Within evGW0@r²SCAN, ZrSeTe (space group #24) (-0.5% uniaxial strain along [010]) is found to have a theoretical E_g (direct) of 2.680 eV and a median of the energy distribution of optical transitions of 5.125 eV.
Within HSE06+D3, C₉H₃Cl₂NO₂S (space group #15) (at 4.5 GPa) is found to have a theoretical E_g (direct) of 3.633 eV.
LaYCN2O2 (space group P3m1) was studied in DD-r²SCANH, where its theoretical E_g (direct) equals 5.943 eV.
Within ωB97X, C28H26N4S4 (space group P-1) (at 3 GPa) is found to have a theoretical E_g (direct) of 4.562 eV.
ordered K₀.₂Na₀.₈I (space group #71) was studied in AM05, where its theoretical E_g (direct) equals 3.594 eV.
FeTeSe (space group P2/m) was studied in HSEsol, where its theoretical E_g (direct) equals 0.660 eV.
Sn₃BaS₄ (space group #65) (on the lattice of BaPb3S4) was studied in HSEsol, where its theoretical E_g (direct) equals 0.530 eV.
CSe₂ (space group #205) (at 1.5 GPa) was studied in MS-PBEl, where its theoretical E_g (direct) equals 2.416 eV.
Within DD-r²SCANH, ordered Mg₀.₆Zn₀.₄Se₀.₄Te₀.₆ (space group #44) is found to have a theoretical E_g (direct) of 3.120 eV.
OsN₃O₃Br (space group #186) was studied in HISS, where its theoretical E_g (direct) equals 2.461 eV.
Within DFT-HSE06, AlGeTaO6 (space group P42nm) (+3% uniaxial strain along [001], other dimensions held) is found to have a theoretical E_g (direct) of 3.560 eV, a strain energy of 13.83 meV atom⁻¹ and a uniaxial stress σ (positive in tension) of 14.80 GPa.
Sn₂MgCaO₆ (space group #31) (on the lattice of CaMgTi2O6) was studied in DFT-HSE06, where its theoretical E_g (direct) equals 4.961 eV.
Within r²SCAN+D3(BJ), Bi4SSe3Te2 (space group R3m) is found to have a theoretical E_g (direct) of 0.884 eV.
Within DFT-r2SCAN, triclinic V₂Mg₂O₇ (+1.5% biaxial strain in the (001) plane) is found to have a theoretical E_g (direct) of 3.128 eV.
C6H14N2 (space group P21/c) (+0.75% biaxial strain in the (001) plane) was studied in DD-PBE0, where its theoretical E_g (direct) equals 7.914 eV.
Within DFT-PBEsol, PbHg₃S₂Se₂ (space group #35) is found to have a theoretical E_g (direct) of 0.803 eV.
Within DFT-HSE06, Ga₃Al₂N₃As₂ (space group #5) (-3% biaxial strain in the (001) plane) is found to have a theoretical E_g (direct) of 2.263 eV, a hole conductivity effective mass (directional harmonic mean) of 1.247 m₀, a strain energy of 20.64 meV atom⁻¹ and an average in-plane stress (σ_xx + σ_yy)/2 (tensile > 0) of -7.579 GPa.
rock-salt BaO (space group Fm-3m) (+4.5% shear strain between [001] and [110]) was studied in DFT-HSE06, where its theoretical E_g (direct) equals 3.326 eV, its strain energy equals 4.822 meV atom⁻¹ and its τ equals 1.675 GPa. In experiments on unstrained BaO (NaCl type, Fm-3m), the smallest direct gap is 3.98 eV (single crystal, 2 K, direct gap at X point).
Within DFT-HSE06, SnCd₂Pb₂S₅ (space group #107) (+0.5% biaxial strain in the (110) plane) is found to have a theoretical E_g (direct) of 1.049 eV, a strain energy of 0.207 meV atom⁻¹ and an average in-plane stress (σ_xx + σ_yy)/2 (tensile > 0) of 0.447 GPa.
SiF4 (space group C2/c) was studied in B3LYP, where its theoretical E_g (direct) equals 10.43 eV.
Within DD-r²SCANH, PbIn₂Cl₂Br₂ (space group #12) (+1.2% biaxial strain in the (001) plane) is found to have a theoretical E_g (direct) of 2.987 eV.
Within DFT-HSE06, ordered FrNa₀.₅Li₀.₅Se (space group #115) (+3% uniaxial strain along [100], other dimensions held) is found to have a theoretical E_g (direct) of 2.635 eV, a median of the energy distribution of optical transitions of 6.373 eV, a strain energy of 2.487 meV atom⁻¹ and a uniaxial stress σ (positive in tension) of 0.868 GPa.
Within DFT-r2SCAN, InK₂H₅ (space group #123) is found to have a theoretical E_g (direct) of 1.930 eV.
keatite (SiO₂) (space group #96) (+3.6% shear strain between [001] and [110]) was studied in DFT-HSE06, where its theoretical E_g (direct) equals 7.493 eV. Experimentally, unstrained SiO2 (P42/mnm) has an optical gap of 8.75 eV (single crystal, 290 K, optical absorption threshold).